Computed values

We ran PET-OMAD-S+D3(BJ) (machine-learned potential) on AlYO₃ [No. 156] and found that its lowest zone-center optical phonon frequency (negative if imaginary) is 146.4 cm⁻¹. We ran GGA-PBEsol on a 2D slab of MgGeI₄ (on the lattice of CdGeI4) and found that its calculated minimum direct band gap is 2.562 eV. When W₃NbGe₂Si₆ [No. 12] is calculated with SevenNet-l3i5 (machine-learned potential) (remark: without LO-TO splitting), the highest phonon wavenumber at q = 0 (without LO–TO splitting) is 422 cm⁻¹. When Ti₃VO₈ [No. 10] is calculated with DFT-LDA (remark: doubtful: it includes the strain energy of another functional's geometry), the enthalpy of formation is -3.2 eV per atom. When Ba₂ZrTiO₆ [No. 123] (+1% uniaxial strain along [110]) is calculated with DFT-LDA, the average strain perpendicular to the loading direction is -0.245 %. When ordered TiSi₀.₅Ge₁.₅ [No. 8] is calculated with SCAN, the electronic density of states near the Fermi level (within about 0.2 eV) is 0.530 states/eV per atom. We ran rVV10 on ReMoSSe₃ [No. 156] and found that its enthalpy of formation is -0.4 eV per atom. When willemite-II Si₃N₄ [No. 220] (-2% biaxial strain in the (001) plane) is calculated with GGA-PBEsol, the lowest zone-center optical phonon frequency (negative if imaginary) is 266.7 cm⁻¹, the relative permittivity εr (electronic contribution, averaged over directions) is 4.723, the orientationally averaged refractive index in the long-wavelength limit is 2.173 and the extraordinary minus ordinary refractive index is 0.014. Experiment gives unstrained Si3N4 (amorphous) an electronic permittivity of 3.8 and a refractive index of 2.05 (298 K). We ran r²SCAN on Bi2RuFeO6 [C2/m] (at 4.5 GPa) and found that its net magnetic moment μ is 0.6 μ_B/atom. When ordered ZnS₀.₅Se₀.₅ [No. 156] (-1.5% biaxial strain in the (0001) plane) is calculated with RPBE, the mean atomic volume is 22 A^3/atom. We ran optB88-vdW on Zr₅TiN₆ [No. 12] and found that its mean atomic volume is 12 A^3/atom. When Fe2PtNi [Pmmm] is calculated with PET-OMat-S (machine-learned potential), the enthalpy of formation is -0.1 eV per atom. When ScNbMnCo [No. 99] (on the lattice of ScVMnCo) is calculated with DFT-LDA (remark: doubtful), the electronic density of states near the Fermi level (within about 0.2 eV) is 0.412 states/eV per atom. We ran PBE+U on Li₃BiNi₂O₆ [No. 12] and found that its cell parameter a is 5.311 Å, its b is 9.243 Å, its c is 5.238 Å and its angle between the a and c axes of the conventional cell is 109.0 degrees. We ran r²SCAN on SnSi5C6 [P3m1] (at 1.5 GPa) and found that its electron effective mass is 0.42 mₑ. When B2NP [R3m] is calculated with MACE-MPA-0 (machine-learned potential), the bulk modulus B0 is 218 GPa. When ordered AlAs₀.₅Sb₀.₅ [No. 216] is calculated with GGA-PBE, the electron effective mass is 0.10 mₑ. When β-Co is calculated with r²SCAN, the DOS(EF) is 0.633 states/eV per atom, the average Fermi velocity is 5.554 10⁵ m/s, the electron spin polarization in an energy window around EF is -59.62 % and the largest on-site spin moment is 1.946 μ_B. As measured, Co (cubic close-packed (fcc), nanocrystalline, Fm-3m) has an ordered moment of 1.8 μB (film, 21.6 nm, for Co, 300 K, SQUID magnetometry). We ran AM05 on ordered Al₀.₂₅Ga₀.₇₅N [No. 156] (-1.5% uniaxial strain along [11-20]) and found that its hole effective mass mh* harmonically averaged over directions is 0.505 mₑ, its elastic strain energy is 2.327 meV/atom and its stress along the uniaxial loading direction (positive for tension) is -4.504 GPa. We ran HSE06@PBE on a 2D slab of BiSb₃Se₂Te₄ and found that its calculated VBM–CBM gap is 1.1 eV. When Fe₂CoNi₂ [No. 107] (-3.6% uniaxial strain along [001], other dimensions held) is calculated with GGA-PBEsol, the average nearest-neighbor distance ⟨dNN⟩ is 2.415 Å, the minimum first-shell distance around Co is 2.395 Å and the maximum first-shell bond length around cobalt is 2.465 Å. When CO2 [P6222] is calculated with GW (G0W0@PBEsol), the calculated VBM–CBM gap is 9.3 eV. We ran GGA-PBE on GaAlP2 [Pmc21] (+1.2% uniaxial strain along [001]) and found that its electron effective mass is 0.28 mₑ. We ran r2SCAN+rVV10 on SrCaZr₂O₆ [No. 65] and found that its mean atomic volume is 13 A^3/atom. We ran GGA-PBEsol on Ga₂Al₂PAs₃ [No. 8] and found that its electron effective mass is 0.09 mₑ. When AuFeTe₂ [No. 164] is calculated with DFT-LDA (remark: doubtful: it includes the strain energy of another functional's geometry), the enthalpy of formation is 0.1 eV per atom. We ran GGA-PBEsol on Sr₂ZrTiO₆ [No. 225] and found that its enthalpy of formation is -3.3 eV per atom. When Zr₄Nb₂C₃N₃ [No. 164] is calculated with GGA-PBE (remark: doubtful: it includes the strain energy of another functional's geometry), the enthalpy of formation is -1.2 eV per atom. When ordered Si₀.₁₂₅Ge₀.₈₇₅ [No. 215] (+2% biaxial strain in the (110) plane) is calculated with Tersoff (force field) (remark: without LO-TO splitting), the highest phonon wavenumber at q = 0 (without LO–TO splitting) is 403 cm⁻¹. When BaPbHf2O6 [P4/mmm] is calculated with DFT-LDA, the cell parameter a is 4.084 Å, the c is 8.164 Å, the ρ is 9.724 g/cm3, the average nearest-neighbor distance ⟨dNN⟩ is 2.206 Å, the minimum first-shell distance around Hf is 2.021 Å and the maximum first-shell bond length around hafnium is 2.060 Å. We ran GGA-PBEsol on Sc₂Ga₂AlN₅ [No. 160] (on the lattice of Sc2In2AlN5) and found that its average nearest-neighbor distance ⟨dNN⟩ is 2.214 Å and its Ga-site bond length averaged over the 6 nearest neighbours is 2.227 Å. We ran PBE+U on EuIr6Ge4 [P-6m2] and found that its cell parameter a is 7.246 Å and its c is 3.941 Å.